First-principles data

Heusler TiCo2Ga, +4.5% (001) biaxial strain, out-of-plane dimension fixed by DFT (LDA) => N(E) within ~0.2 eV of EF 0.780 states/eV per atom, average Fermi velocity 2.273 10⁵ m/s, spin polarization P close to the Fermi level 16.57 %, largest on-site spin moment 0.407 Bohr magnetons, strain energy per atom 60.58 meV/atom, mean biaxial stress (tension positive) 17.15 GPa
yttrium oxyorthogermanate in No. 36, (001) biaxial strain, ε = -1% by DFT-r2SCAN => V/N 13 Å^3/atom; vs expt.: unstrained Y2GeO5 (C2/c): volume = 14.09 Å³/atom (300 K, diffraction)
In4GaSb5 (indium gallium antimonide) in No. 44 by WC => calculated E_gap 0.0 eV; vs expt.: Ga0.2In0.8Sb (alloy, F-43m): band gap = 0.23 eV (polycrystal, 300 K, electrical and optical)
Ti2TaGe3 (titanium tantalum germanide) in No. 47 by DFT-PBEsol (remark: without LO-TO splitting) => maximum zone-center phonon frequency (no LO-TO splitting) 278 cm^-1
SnCSi in Imm2 by r2SCAN+SOC => N(E) within ~0.2 eV of EF 0.178 states/eV per atom
Si4GeSn3 in No. 25, 0.5 GPa by DFT (LDA) => N(E) within ~0.2 eV of EF 0.041 states/eV per atom
NaRbTe (sodium rubidium telluride) in No. 189 by DFT-HSE06 => calculated smallest valence-to-conduction band gap at the same k-point 1.668 eV
half-Heusler TiPdGe by SevenNet-0+D3(BJ) (machine-learned potential) => V/N 17 Å^3/atom; vs expt.: TiPdGe (P-62m): volume = 15.52 Å³/atom (293 K, diffraction)
La5SbP4 in No. 71 by r2SCAN+SOC => calculated E_gap 0.0 eV
Hf2MoVN2 in Pm by DFT-HSE06 => N(E) within ~0.2 eV of EF 0.404 states/eV per atom
4H-Ag in P63/mmc, +1% biaxial strain in the (0001) plane by DFT-PBEsol (remark: without LO-TO splitting) => maximum zone-center phonon frequency (no LO-TO splitting) 180 cm^-1
Sc-Au-Ag compound ScAuAg in No. 107, -2% axial strain in the [110] direction by PET-MAD-S 1.6 (machine-learned potential) (remark: without LO-TO splitting) => maximum zone-center phonon frequency (no LO-TO splitting) 218 cm^-1